Computed values

LiSc6RhBr12 (R-3)
functional: HSE06 hybrid DFT
calculated bandgap: 0.61 eV

AgSeO3 (C2/m)
functional: vdW-DF-cx
calculated bandgap: 0.00 eV

Cd₃TeSe₂ (P3m1, trigonal)
functional: evGW0
calculated bandgap: 1.28 eV

LiSb4Te4 (P-3m1)
functional: r²SCAN+D4
calculated bandgap: 0.00 eV

Hf₂Se₃ (Fddd, orthorhombic)
functional: r²SCAN+rVV10
calculated bandgap: 0.00 eV

Rb2Sc2HfO6 (P63/mcm)
functional: HSE06 hybrid DFT
calculated bandgap: 5.68 eV

Os₃₅Cu (P-6m2, hexagonal), ISPIN = 1
functional: r2SCAN meta-GGA
calculated bandgap: 0.00 eV

Sr₆Mo₅O₂₀(AsO₄) (P-1, triclinic)
functional: HSE06 hybrid DFT
calculated bandgap: 1.72 eV

SrCaSn₂O₆ (Pmc2₁, orthorhombic)
functional: HSE06 hybrid DFT
calculated bandgap: 3.90 eV

KCaSbO4 (Pbcn)
functional: r2SCAN meta-GGA
calculated bandgap: 3.51 eV

Th7Sc3Pt7Au3Pb7Sn3 (R3m), start: r²SCAN
functional: GW (G0W0@r²SCAN)
calculated bandgap: 0.51 eV

P15S2 (P1)
functional: HSE06 hybrid DFT
calculated bandgap: 0.82 eV

Cu₄Al₃ (Cmcm, orthorhombic)
functional: r2SCAN meta-GGA
calculated bandgap: 0.00 eV
lab value: Cu4Al3 (monoclinic): band gap = 0 eV (metallic, no gap)

LiZnBeAlS₄ (I-4, tetragonal)
functional: DD-r²SCANH with spin-orbit coupling
calculated bandgap: 5.05 eV

beta-WSi₂
functional: HSE06 hybrid DFT
calculated bandgap: 0.43 eV
lab value: WSi2 (hexagonal, P6222): band gap = 0.4 eV (film, from temperature dependence of resistivity, resistivity versus temperature)

Hf₃ZrO₈ (I-42m, tetragonal)
functional: HSE06 hybrid DFT
calculated bandgap: 6.15 eV

Sc₅RhPd₃Cu (P4/nmm, tetragonal)
functional: r2SCAN meta-GGA
calculated bandgap: 0.00 eV

Lu₁₅TaW₇TcO₄₈ (P1, triclinic)
functional: r2SCAN meta-GGA
calculated bandgap: 2.32 eV

CaGe (I41/amd)
functional: r2SCAN meta-GGA
calculated bandgap: 0.00 eV

NaNbSiO₅ (P2₁/c, monoclinic)
functional: HSE06 hybrid DFT
calculated bandgap: 5.04 eV

BiSeCl (Pnma, orthorhombic)
functional: HSE06 hybrid DFT
calculated bandgap: 2.41 eV

Cu₂CdIn₂Se₅ (Cm, monoclinic)
functional: HSE06 hybrid DFT
calculated bandgap: 0.60 eV

MgZn4S5 (I-4m2)
functional: r2SCAN meta-GGA
calculated bandgap: 2.89 eV

CdI2-type CoO₂
functional: r²SCAN+U+rVV10
calculated bandgap: 1.29 eV

CuNi₂(PO₄)₂ (P2₁/c, monoclinic)
functional: r²SCAN+U+rVV10
calculated bandgap: 2.25 eV

CuInO₃ (P6₃/mmc, hexagonal)
functional: r2SCAN meta-GGA
calculated bandgap: 0.00 eV

V₂Mo₃Te₁₀ (C2/m, monoclinic)
functional: HSE06 hybrid DFT
calculated bandgap: 0.00 eV

Mn₅Ga₃Ge₂ (Cmcm, orthorhombic)
functional: r2SCAN meta-GGA
calculated bandgap: 0.00 eV

TeO₃ (Im-3, cubic)
functional: HSE06 hybrid DFT
calculated bandgap: 2.76 eV
lab value: TeO3 (VF3-type rhombohedral (phase I, beta-TeO3), R-3c): band gap = 3.25 eV (powder)

rocksalt ErSb (Fm-3m, cubic)
functional: r2SCAN meta-GGA
remark: 4f levels left out
calculated bandgap: 0.00 eV

K₃AsO₃ (P2₁3, cubic)
functional: HSE06 hybrid DFT
calculated bandgap: 4.90 eV

Ge2As2Te5 (P-3m1)
functional: HSE06 hybrid DFT
calculated bandgap: 0.44 eV